We ran DFT-r2SCAN on the (100) surface of Ba5Si8O21 (C2/c) and found that its surface energy is 0.8 J/m2.

When a (101)-oriented surface of GeMnSc (Pnma) is calculated with DFT-r2SCAN, the work function is 3.5 eV.

We ran DFT-r2SCAN on a (112)-oriented surface of Ag3Au2Mg3 (Pmmm) and found that its work function is 4.2 eV.

Experiment gives Mo2O8Zr (C2/c) a volume of 13.00 Å³/atom (diffraction). When monoclinic Mo2O8Zr (C2/c) is calculated with DFT-HSE06, the volume is 13 Å³/atom.

When the (110) surface of CuBSeS (I212121) is calculated with DFT-r2SCAN, the surface energy is 0.3 J/m2.

When Al3As2CuTe2 (P-4m2) is calculated with DFT-HSE06, the magnetic moment is 0.0 μB/atom.

We ran DFT-r2SCAN on a (211)-oriented surface of AuCu3-type Sn3Y and found that its surface energy is 0.5 J/m2.

When CoGeTa4 (P4/mcc) is calculated with DFT-r2SCAN, the energy of the cheapest swap of two unlike atoms is 0.09 eV.

When Ba3BiAs4 (Immm) is calculated with r2SCAN+rVV10, the shear modulus is 20 GPa and the Young's modulus is 52 GPa.

We ran DFT-HSE06 on CuMg2InS4 (I-42m) and found that its calculated band gap is 2.4 eV.

We ran r2SCAN+U on O8SrV3 (C2/m) and found that its shear modulus is 36 GPa and its Young's modulus is 90 GPa.

We ran DFT-r2SCAN on Cs2RbYCl6 (Fm-3m) and found that its density is 2.91 g/cm³, its energy above competing phases is 28 meV/atom and its cohesive energy is 3.86 eV/atom.

When Al3IrSc3Si2 (P-62m) is calculated with DFT-r2SCAN, the formation energy is -0.9 eV/atom.

When Te2Zr3 (I4/mmm) is calculated with r2SCAN+D4, the shear modulus is 34 GPa and the Young's modulus is 82 GPa.

When DyHf4Ru5 (R-3m) is calculated with DFT-r2SCAN, the formation energy is -0.8 eV/atom.

We ran DFT-r2SCAN on a (0001)-oriented surface of AlSc2 (P63/mmc) and found that its work function is 3.0 eV.